Computed values

Task: estimate the AM05 result for the (1 0 0) facet of Pb5 S4 Se1 (Immm, orthorhombic) (8.6 Å film).
Answer: electron affinity χ 3.4 eV

Task: estimate the DFT-PBE result for the (1 1 0) facet of zinc-blende InP (F-43m, cubic) (12.6 Å film).
Answer: electron affinity χ 4.2 eV
As measured, it has an electron affinity of 4.38 eV (single crystal, (110) face, photoelectric threshold minus gap).

Task: estimate the HSE06@PBE result for the (1 0 0) facet of monoclinic InGaO3 (6.4 Å film).
Answer: electron affinity χ 4.5 eV

Task: estimate the DFT-PBEsol result for the (11-20) facet of Hg1 O2 Zn1 (P3m1, trigonal) (8.3 Å film).
Answer: electron affinity χ 5.2 eV

Q: What does HSEsol give for a nanosheet of Janus SnSSe (P3m1, trigonal) (5 layers) (remark: doubtful)?
A: The electron affinity χ is 5.0 eV.

Task: estimate the HSE06@PBE result for the (0 0 1) facet of α-PbO2-type GeO2 (Pbcn, orthorhombic) (7.2 Å film).
Answer: electron affinity χ 5.0 eV

Q: What does optB88-vdW give for a nanosheet of Pt1 S2 (P-3m1, trigonal) (2 layers)?
A: The electron affinity χ is 4.9 eV.

Task: estimate the DFT (LDA) result for a nanosheet of Sb2 Se1 Te2 (R3m, rhombohedral) (1 layer) (remark: doubtful).
Answer: electron affinity χ 4.4 eV

Task: estimate the DFT-PBE result for a (110) slab of B1 P1 (about 10 Å thick).
Answer: electron affinity χ 5.1 eV

Task: estimate the DFT-PBEsol result for the (0001) surface of ilmenite CdSnO3 (R-3) (10.0 Å film).
Answer: electron affinity χ 4.8 eV

Task: estimate the DFT-PBEsol result for the (0 1 0) facet of Ge2 Sb2 Te5 (Cm, monoclinic) (12.0 Å film).
Answer: electron affinity χ 4.2 eV

Q: What does DFT-PBEsol give for a sheet of Sn2GeSb6Te12?
A: The electron affinity χ is 4.2 eV.

Task: estimate the DFT-r2SCAN result for the (11-20) facet of Al2 N1 P1 (R3m, rhombohedral) (8.6 Å film).
Answer: electron affinity χ 4.2 eV

Task: estimate the DFT-PBE result for the (11-20) facet of CuPt-ordered In2PAs (4.2 Å film).
Answer: electron affinity χ 3.4 eV

Task: estimate the DFT-HSE06 result for the (10-11) surface of Sc2O3 (R-3c) (8.8 Å film).
Answer: electron affinity χ 1.6 eV

Task: estimate the HSE06@PBE result for the (001) surface of rock-salt RbCl (Fm-3m) (6.5 Å film).
Answer: electron affinity χ 1.0 eV
Measurements on RbCl (Fm-3m) find an electron affinity of 0.5 eV (film, photoelectric yield with synchrotron radiation).

Q: What does r2SCAN+rVV10 give for a nanosheet of 3R-WS2 (R3m, rhombohedral) (1 layer)?
A: The electron affinity χ is 3.8 eV.

Q: What does DFT-PBEsol give for the (11-20) facet of rhombohedral GeTe (8.3 Å film)?
A: The electron affinity χ is 4.1 eV.
As measured, GeTe (R3m) has an electron affinity of 4.2 eV (2e+20 carriers per cm³, from Al-Al2O3-GeTe junction, tunnelling).

Q: What does HSE03 give for a nanosheet of Ge1 Sb2 Se1 Te3 (R3m, rhombohedral) (1 layer) (remark: doubtful)?
A: The electron affinity χ is 4.1 eV.

Task: estimate the HSE06@PBE result for the (0 1 0) facet of orthorhombic CaF2 (7.3 Å film).
Answer: electron affinity χ 1.1 eV

Q: What does DFT-PBEsol give for a nanosheet of O4 Sn1 Zr1?
A: The electron affinity χ is 5.4 eV.

Q: What does HSE06@PBE give for a nanosheet of As3 Bi2 Br3 In2 (Cm, monoclinic) (1 layer) (remark: doubtful)?
A: The electron affinity χ is 4.7 eV.

Task: estimate the DFT-PBE result for the (1 1 0) facet of rock-salt PbTe (9.3 Å film).
Answer: electron affinity χ 3.8 eV
In the lab, PbTe (cubic, Fm-3m) shows an electron affinity of 4.6 eV (298 K).

Q: What does DFT-PBEsol give for the (1 0 0) facet of N4 O3 Si3 Y2 (P-421m, tetragonal) (11.4 Å film)?
A: The electron affinity χ is 3.0 eV.